{"formula": "barium tungsten oxide-II", "xc": "DFT-HSE06", "calculated band gap E_g [eV]": 5.16}
{"formula": "strontium zincate", "sg": "No. 152", "expt.": "SrZnO2 (Pnma): band gap 3.95 eV (nanostructure, optical absorption edge)", "xc": "DFT-HSE06", "calculated band gap E_g [eV]": 3.85}
{"formula": "CuGaCl4", "sg": "No. 82", "xc": "DFT-r2SCAN", "calculated band gap E_g [eV]": 2.39}
{"formula": "As2S9", "sg": "No. 20", "xc": "r2SCAN+rVV10", "calculated band gap E_g [eV]": 1.97}
{"formula": "NaBa4O4", "sg": "No. 87", "xc": "DFT-HSE06", "calculated band gap E_g [eV]": 0.33}
{"formula": "eta-carbide Mo3Ni3C", "xc": "DFT-r2SCAN", "calculated band gap E_g [eV]": 0.00}
{"formula": "NaLaCuWO6", "sg": "No. 11", "xc": "DFT-HSE06", "calculated band gap E_g [eV]": 3.72}
{"formula": "TlTi6O4N4", "sg": "No. 11", "xc": "DFT-r2SCAN", "calculated band gap E_g [eV]": 0.00}
{"formula": "SrSn(PO4)2", "sg": "No. 15", "expt.": "SrSn(PO4)2 (phase not stated): optical gap 3.76 eV (UV absorption edge, UV-Vis absorption)", "xc": "DFT-HSE06", "calculated band gap E_g [eV]": 5.87}
{"formula": "La7Cu8RhO16", "sg": "No. 2", "xc": "r2SCANh", "calculated band gap E_g [eV]": 1.85}
{"formula": "ZnAl8As6Se4", "sg": "C222", "xc": "G0W0 with spin-orbit coupling", "calculated band gap E_g [eV]": 2.73}
{"formula": "Li2Zn3Sn2S8", "sg": "No. 81", "xc": "DFT-HSE06", "calculated band gap E_g [eV]": 2.75}
{"formula": "Al28SiC20", "sg": "No. 148", "xc": "DFT-r2SCAN", "calculated band gap E_g [eV]": 1.63}
{"formula": "Zr3Al2O", "sg": "No. 213", "xc": "DFT-HSE06", "calculated band gap E_g [eV]": 0.00}
{"formula": "Sr3TaF11", "sg": "Fmmm", "xc": "DFT-HSE06", "calculated band gap E_g [eV]": 6.93}
{"formula": "MgZnGaS3Cl", "sg": "Pc", "xc": "DFT-HSE06", "calculated band gap E_g [eV]": 2.74}